Calculated properties

compound; space group; case; expt.; theory; remark; result
HgBe3S2Se2; Pmm2; -; -; SCAN+rVV10; -; mean atomic volume 18.1 A^3/atom
CoNiGeSi₃; R3m, No. 160; -; -; r2SCAN meta-GGA; -; density of states N(E) averaged over approximately EF ± 0.2 eV 0.190 states/eV per atom
Ga2Al3P3Sb2; R3m; -; -; HSE06 hybrid DFT; -; mean atomic volume 23.7 A^3/atom
C40 CrSi₂; P6₂22, No. 180; (0001)-plane biaxial strain: -2%; CrSi2 (P6222): highest zone-centre phonon 456 cm⁻¹ (the highest Raman-active mode, at 295 K, by Raman spectroscopy, on a single crystal); r2SCAN meta-GGA; without LO-TO splitting; top zone-centre optical mode 510 cm⁻¹
BeCu₂SiS₄; I-42m, No. 121; (100)-plane biaxial strain: +2%; -; r2SCAN meta-GGA; -; calculated E_gap 1.84 eV
Ti₂Sn; P6₃/mmc, No. 194; -; -; GGA-PBEsol; -; wavenumber of the lowest-lying optical phonon at the Brillouin zone centre (negative if imaginary) 66.25 cm⁻¹
MgAl₂Ge₂; P-3m1, No. 164; -; -; rev-vdW-DF2; -; mean atomic volume 20.6 A^3/atom
Cu₂CdTiS₂Se₂; Fmm2, No. 42; -; -; HSE06 hybrid DFT; -; calculated lowest direct bandgap 1.728 eV